Calculated properties

DFT-PBEsol gives GaZnPS (R3m, rhombohedral) a volume per atom of 19.7 Å^3/atom.
MACE-MPA-0 (machine-learned potential) gives TaScBa2O6 (Pmm2, orthorhombic) (-2% biaxial strain parallel to (010)) a volume per atom of 14.2 Å^3/atom.
PET-OMat-S (machine-learned potential) predicts that Mo3P (I-42m, tetragonal) has a volume per atom of 14.6 Å^3/atom. As measured, it has a volume of 14.46 Å³/atom (173 K, diffraction).
GFN1-xTB (tight binding) predicts that AlB5N4P2 (P3m1, trigonal) has a volume per atom of 10.6 Å^3/atom.